First-principles data

At the PET-OMat-S (machine-learned potential) level, tetragonal In5GeS4 (space group No. 87) shows a volume per atom of 23.2 Å³/atom.
At the N12 level, rhombohedral Ni9Zr2Y (space group No. 166) shows a volume per atom of 13.2 Å³/atom.
At the MACE-MPA-0 (machine-learned potential) level, rhombohedral AlTiN2 (space group No. 166) shows a volume per atom of 9.1 Å³/atom.
According to r²SCAN, tetragonal Ru2EuSi2 (space group No. 139) has a volume per atom of 17.4 Å³/atom.
According to r²SCAN, tetragonal silver gallium telluride (AgGaTe2) (space group No. 115) has a volume per atom of 30.7 Å³/atom. When AgGaTe2 (I-42d) is measured, the volume is 29.51 Å³/atom (diffraction).
According to SevenNet-l3i5 (machine-learned potential), monoclinic MoNb2HfB4 (space group No. 12) has a volume per atom of 12.6 Å³/atom.
At the LDA level, orthorhombic CuPtCe2Mg4 (space group No. 38) shows a volume per atom of 20.9 Å³/atom.
According to SevenNet-l3i5 (machine-learned potential), monoclinic Hf2MnIn2S6 (space group No. 12) has a volume per atom of 24.1 Å³/atom.
According to PET-OMat-S (machine-learned potential), hexagonal CuPdLa2Ge2 (space group No. 187) has a volume per atom of 22.8 Å³/atom.
At the r²SCAN level, VNiGa (space group P63/mmc) shows a volume per atom of 12.5 Å³/atom.
At the r²SCAN+D3(BJ) level, tetragonal In2CuAsS2 (space group No. 119) shows a volume per atom of 23.2 Å³/atom.
At the EAM (force field) level, MgPd8 (space group I4/mmm) shows a volume per atom of 15.3 Å³/atom.
At the PET-OMAD-S (machine-learned potential) level, trigonal WTaN (space group No. 156) shows a volume per atom of 12.6 Å³/atom.
According to PBEsol, monoclinic Pt3CuNi4Co2 (space group No. 5) has a volume per atom of 12.0 Å³/atom.
According to r²SCAN, Li6P2Te7Se (space group Pm) has a volume per atom of 29.2 Å³/atom.
At the HSE06 level, orthorhombic Pd2GdSiGe (space group No. 63) shows a volume per atom of 17.8 Å³/atom.
According to SevenNet-0 (machine-learned potential), tetragonal Ga2PtRh2IrMn2 (space group No. 115) has a volume per atom of 14.2 Å³/atom.
According to r²SCAN, rhombohedral PrCsS2 (space group No. 166) (remark: doubtful: the cell isn't fully relaxed) has a volume per atom of 31.7 Å³/atom.
At the PBEsol level, monoclinic Mg6Te5Se (space group No. 12) shows a volume per atom of 24.8 Å³/atom.
At the HSE06+D3 level, monoclinic Bi5Sb3S12 (space group No. 6) shows a volume per atom of 24.9 Å³/atom.
At the PBEsol level, tetragonal Cu2YO4 (space group No. 88) shows a volume per atom of 10.7 Å³/atom.
At the MACE-MPA-0 (machine-learned potential) level, monoclinic Al3In3ScN7 (space group No. 8) shows a volume per atom of 13.2 Å³/atom.
According to r²SCAN+rVV10, TiV2Cr (space group P4/mmm) has a volume per atom of 13.6 Å³/atom.
At the PBEsol level, monoclinic SnCuSbSe3 (space group No. 11) shows a volume per atom of 23.8 Å³/atom.
At the r²SCAN level, orthorhombic Au3Y2La3 (space group No. 71) shows a volume per atom of 28.3 Å³/atom.
According to r²SCAN, orthorhombic strontium peroxide (SrO2) (space group No. 63) has a volume per atom of 17.4 Å³/atom. Measurements on SrO2 (I4/mmm) find a volume of 13.76 Å³/atom (diffraction).
At the r²SCAN level, orthorhombic Ti2GeSi3 (space group No. 25) shows a volume per atom of 14.5 Å³/atom.
According to PBEsol, triclinic Mg4SiGe3P2As6 (space group No. 1) has a volume per atom of 23.6 Å³/atom.
At the MACE-MPA-0 (machine-learned potential) level, trigonal Bi2NdLi3 (space group No. 164) shows a volume per atom of 23.7 Å³/atom. Measurements on it find a volume of 23.26 Å³/atom (200 K, diffraction).
According to PBEsol, RbLiRuF6 (space group P312) has a volume per atom of 16.4 Å³/atom.
According to r²SCAN, tetragonal AgCu3Ca4Te4F4 (space group No. 121) has a volume per atom of 19.4 Å³/atom.
According to PET-MAD-S 1.6+D3(BJ) (machine-learned potential), orthorhombic LaHI2 (space group No. 63) has a volume per atom of 29.9 Å³/atom.